marcasite-type FeSe₂ (Pnnm)
functional: r2SCAN meta-GGA
calculated Eg^dir: 1.31 eV

Mg3MoN4 (P21/m), (100) surface
functional: r2SCAN meta-GGA
VBM depth below vacuum: 5.1 eV

MnScSi (202̄1) surface (P6̄2m)
functional: r2SCAN meta-GGA
surface energy γ: 1.7 J m-2

CaY2Ag2O5 (Pmmn)
functional: r2SCAN meta-GGA
calculated bandgap: 2.4 eV

BCs₃I₆ (P3)
functional: r2SCAN meta-GGA
E_form: -1.1 eV atom⁻¹

HfVZn₂ (R3m)
functional: r2SCAN meta-GGA
remark: the magnetic order is undecided
total magnetic moment per atom: 0.1 μB/atom

Li₆Mn₂N₂OS (P1̄)
functional: r2SCAN meta-GGA
total magnetic moment per atom: 0.0 μB/atom

BiNbO₅Sr (Pnma)
functional: r2SCAN meta-GGA
density: 6.04 g/cc
decomposition energy (negative if stable): 52 meV atom⁻¹
cohesive energy Ec: 5.64 eV atom⁻¹

O₄PtW (Cmcm), treated as non-magnetic
functional: HSE06 hybrid DFT
E_form: -1.4 eV atom⁻¹

MnSb₂Se₅ (Cc)
functional: r2SCAN+rVV10
density: 5.37 g/cc
decomposition energy (negative if stable): 80 meV atom⁻¹
cohesive energy Ec: 3.18 eV atom⁻¹
density of states at the Fermi energy: 0.18 per eV per atom

Be2B6O11 (P-1)
functional: r2SCAN meta-GGA
density: 3.18 g/cc
decomposition energy (negative if stable): 32 meV atom⁻¹
cohesive energy Ec: 6.63 eV atom⁻¹

MgSi₅ (Cm)
functional: r2SCAN meta-GGA
E_form: 0.0 eV atom⁻¹

Ru3Pd (P-3m1)
functional: r2SCAN meta-GGA
remark: the magnetic order is undecided
highest magnetic moment on any atom: 0.43 μB
magnetisation μ0M: 0.08 T
magnitude of the spin polarisation P at the Fermi energy: 23 %
energy change from FM to the most stable non-FM ordering: 0.0 meV per magnetic atom

InSb (Pmma)
functional: r2SCAN+rVV10
density: 5.50 g/cc
decomposition energy (negative if stable): 243 meV atom⁻¹
cohesive energy Ec: 2.68 eV atom⁻¹
density of states at the Fermi energy: 0.15 per eV per atom
measured: InSb (F-43m): density = 5.775 g/cm³ (298 K); InSb (zincblende, F-43m): cohesive energy = 2.8 eV per atom

Ni3Ga2As (Pmn21)
functional: r2SCAN meta-GGA
E_form: -0.3 eV atom⁻¹

LiAgF4 (C2/c), (010) surface
functional: r2SCAN meta-GGA
VBM depth below vacuum: 9.1 eV

B₂BeFe₅ (I4/mcm)
functional: r2SCAN meta-GGA
density: 6.94 g/cc
decomposition energy (negative if stable): -2 meV atom⁻¹
cohesive energy Ec: 5.17 eV atom⁻¹
density of states at the Fermi energy: 0.39 per eV per atom

F₆Mn₂Pb (Pmn2₁)
functional: r2SCAN+U
density: 5.10 g/cc
decomposition energy (negative if stable): 53 meV atom⁻¹

Ni5SnO4(BO3)2 (P21/c)
functional: a test of r2SCAN+U's magnetic order (no splitting calculated)
average altermagnetic spin splitting (HSE06): 0.000 eV

CuNi₄O₅ (C2/m)
functional: r2SCAN+U
shear elastic modulus: 93 GPa
Young modulus: 242 GPa

Ti2Mn3Si (P63/mmc)
functional: DFT (PBEsol)
bulk elastic modulus: 227 GPa

CuSnTi₂ (Cmcm)
functional: r2SCAN meta-GGA
highest magnetic moment on any atom: 0.88 μB
magnetisation μ0M: 0.00 T
magnitude of the spin polarisation P at the Fermi energy: 0.00 %
energy change from FM to the most stable non-FM ordering: -16 meV per magnetic atom

AuCa₂Co₄Cu₅Ge₄O₂₄ (P222)
functional: r2SCAN meta-GGA
E_form: -1.4 eV atom⁻¹

α-MnO₂
functional: HSE06 hybrid DFT
atomic volume: 11 Å^3/atom
measured: volume = 11.43 Å³/atom (diffraction)

Co₉Ni₃ScSn₉Zr₈ (P31m)
functional: r2SCAN meta-GGA
atomic volume: 18 Å^3/atom

B₂MnTa (Pnma)
functional: r2SCAN meta-GGA
bulk elastic modulus: 251 GPa

LiSi3N4 (Cmc21)
functional: r2SCAN meta-GGA
E_form: -1.2 eV atom⁻¹

O₆ReU (P2₁/c)
functional: r2SCAN+rVV10
E_form: -2.5 eV atom⁻¹

pyrochlore O₇Ti₂Y₂ (Fd3̄m)
functional: r2SCAN meta-GGA
atomic volume: 12 Å^3/atom
measured: volume = 11.70 Å³/atom (293 K, diffraction)

HfN (R3̄m)
functional: r2SCAN meta-GGA
density: 13.76 g/cc
decomposition energy (negative if stable): 39 meV atom⁻¹
cohesive energy Ec: 7.45 eV atom⁻¹
density of states at the Fermi energy: 0.28 per eV per atom
measured: HfN (cubic, Fm-3m): density = 13.8 g/cm³ (298 K), cohesive energy = 7.57 eV per atom (atomization energy from thermochemical data at 298 K)

F₅MnSbSr₃ (P6₃mc)
functional: r2SCAN+U
shear elastic modulus: 28 GPa
Young modulus: 72 GPa

BSc (P6̄m2)
functional: r2SCAN meta-GGA
atomic volume: 14 Å^3/atom